Calculated properties

Al4As3P (space group P-43m); DFT (PBEsol); bulk elastic modulus 76 GPa
LaIn₃ (space group Pm-3m), +4.5% uniaxial strain parallel to [110]; r2SCAN meta-GGA (remark: doubtful); mean magnitude of the group velocity on the Fermi surface 6.071 10⁵ m/s; energy relative to the unstrained structure 12.32 meV atom⁻¹
LaYSn6 (space group Fm-3m); DFT-LDA (remark: doubtful: it includes the strain energy of another functional's geometry); energy relative to the composition-weighted average of LaSn₃ and YSn₃ in their Pm-3m forms 6.361 meV atom⁻¹
TaW₂ (space group P-3m1); DFT-LDA; D(E) averaged from about 0.2 eV below to about 0.2 eV above EF 0.423 states/eV per atom; mean magnitude of the group velocity on the Fermi surface 7.928 10⁵ m/s
YGaN2 (space group P3m1); DFT (PBEsol) (remark: without LO-TO splitting); maximum zone-center phonon frequency (no LO-TO splitting) 630 cm⁻¹
SiO₂ (space group I4₁/amd); PET-MAD-S 1.6 (machine-learned potential); cell volume per atom 8.5 Å3/atom [experimental value: SiO2 (P3121): volume = 12.56 Å³/atom (diffraction)]
hexagonal LaCl₃ (space group P6₃/m); DFT (PBEsol) (remark: without LO-TO splitting); maximum zone-center phonon frequency (no LO-TO splitting) 252 cm⁻¹ [experimental value: highest zone-centre phonon = 217 cm⁻¹ (Raman scattering)]
D022 TaAl₃, -3.6% biaxial strain in (110), no Poisson relaxation; DFT (PBEsol) (remark: doubtful); λ 0.096; electron MFP at 300 K 41.82 nm
WHfN₂ (space group P-6m2); r2SCAN meta-GGA; formation enthalpy -1.01 eV atom⁻¹
YScAlN₃ (space group P3m1); DFT (PBEsol); lowest zone-center optical phonon frequency (negative if imaginary) 146.5 cm⁻¹; lattice thermal conductivity at 300 K, averaged over x, y and z 8.124 W m⁻¹ K⁻¹; κL (⊥ c, 300 K) 8.315 W m⁻¹ K⁻¹; lattice thermal conductivity parallel to c (300 K) 7.743 W m⁻¹ K⁻¹; average κL at 300 K (isotopically pure) 8.125 W m⁻¹ K⁻¹
NaInSe₂ (space group R-3m), -3.6% biaxial strain in (0001), no Poisson relaxation; HSE06@PBE; calculated electronic band gap 1.69 eV
rock-salt CaS (space group Fm-3m), -2% uniaxial strain parallel to [001]; PBE+D4; hole conductivity effective mass (directional harmonic mean) 0.488 m_e; energy relative to the unstrained structure 4.165 meV atom⁻¹; uniaxial stress (tension positive) -2.967 GPa